Simulation summary

We ran HSEsol on ordered SrZr0.5Ti0.5O3 (No. 38) (Amm2 symmetry before relaxation) and found that its calculated smallest direct gap is 4.768 eV.

When ordered Cd0.5Zn0.5Ga2O4 (No. 216) is calculated with LDA, the calculated smallest direct gap is 2.232 eV.

When AlGaO3 (No. 8) is calculated with PBE+D3(BJ), the calculated smallest direct gap is 3.358 eV. Experiment gives AlGaO3 (alloy, R-3c) a band gap of 6.45 eV (film, XPS energy-loss onset).

We ran HSE06@PBE on TaAlO4 (No. 109) ((001)-plane biaxial strain: +3%) and found that its calculated smallest direct gap is 4.750 eV.

When Pb3S2Se (No. 164) (uniaxial strain ∥ [11-20]: +0.75%) is calculated with HSE06@PBE, the calculated smallest direct gap is 0.592 eV.

We ran HSE06@PBE on Ta2O5 (No. 25) (applied [100]–[001] shear of +4.5%) and found that its calculated smallest direct gap is 4.459 eV. Experiment gives unstrained Ta2O5 (Amm2) a band gap of 4.0 eV (powder, diffuse reflectance).

When vysotskite (PdS) (P = 6 GPa) is calculated with r2SCAN, the calculated smallest direct gap is 0.319 eV. As measured, PdS (P42/m) has a band gap of 1.6 eV (approximate, n-type).

When Pb2HfGeN4 (Cm) (+3% uniaxial strain along [100], other dimensions held) is calculated with HSE06@PBE, the calculated smallest direct gap is 3.169 eV.